Simulation summary

Compound  Space group  System  Method  Remark  Result  lab value
hcp Au  -  -  PBEsol  doubtful  density of states within about 0.4 eV of the Fermi energy 0.325 states/eV per atom  -
ordered Mg0.75Zn0.25O  Pm-3m  -  PBE  -  Debye temperature derived from elastic moduli 756.0 K  -
magnesium zinc sulfide MgZn2S3  P3m1  (11-20)-oriented surface, 3.9 Å thin film  SevenNet-l3i5 (machine-learned potential)  -  surface energy per unit area 0.36 J/m2  -
titanium niobium silicide TiNbSi4  Amm2  V(Nb) (q = 0), 30 atoms per supercell, pure elements as reference  PET-OMAD-S (machine-learned potential)  -  defect formation enthalpy ΔHf 2.33 eV  -
calcium nitride CaN2  I4/mmm  (100)-oriented surface, 3.5 Å thin film  r2SCAN  -  surface energy per unit area 0.70 J/m2  -
aluminum tantalum oxide AlTaO4  Cmmm  W(Ta), on 1 of 4 sublattice sites  AM05  -  net magnetic moment of the simulation cell (spin only) 0.999 μ_B; maximum atom-resolved spin moment 0.282 μ_B  -
Al6As5P  Cm  -  GFN1-xTB (tight binding)  -  largest normal-mode wavenumber at the simulation cell's Brillouin-zone center 403.2 cm^-1; AlP–AlAs mixing energy (F-43m endmembers as reference) -15.20 meV per atom  -
ordered In0.5Ga0.5Se  P-3m1  -  PET-OMat-S+D3(BJ) (machine-learned potential)  without LO-TO splitting  highest phonon wavenumber at q = 0 (without LO–TO splitting) 259 cm^-1  -
mercury selenide HgSe  R3m  As(Se), (111)-oriented, in-plane biaxial strain of -1.2%, 1 of 16 sites doped  r2SCAN+D3(BJ)-ATM  -  computed occupied-unoccupied gap 0.000 eV  -
LaNaOSe  R3m  -  r2SCAN  doubtful: it includes the strain energy of another functional's geometry  formation energy from the elements -2.35 eV per atom  -
nickel oxide NiO2  -  ultrathin sheet, -1.5% in-plane biaxial strain  HSE06  -  ionisation energy 9.93 eV  -
Cd5PbS5Te  Cm  -  PBEsol  -  average distance between S and its 3 nearest neighbours 2.556 Å  -
ordered Al0.25Ga0.75BNAs  P-6m2  -  PBE+D3(BJ)  -  theoretical density 4.237 g/cc; average nearest-neighbor distance 1.888 Å; lattice parameter a 6.564 Å; c-axis lattice parameter 6.670 Å; average distance between Al and its 3 nearest neighbours 1.857 Å; average distance between Ga and its 3 nearest neighbours 1.908 Å  -
CdGeSe3  R3m  -  r2SCAN  doubtful: it includes the strain energy of another functional's geometry  formation energy from the elements -0.19 eV per atom  -
wurtzite AlSb  -  (10-10)-oriented surface, 15.2 Å thin film  PBE  -  ionisation energy 4.81 eV  AlSb (F-43m): ionisation energy = 5.2 eV
thallium gallium telluride TlGaTe2  I4/mcm  -  CHGNet 0.3.0 (machine-learned potential)  -  average volume per atom 32.8 Å3/atom  volume = 30.48 Å³/atom (diffraction)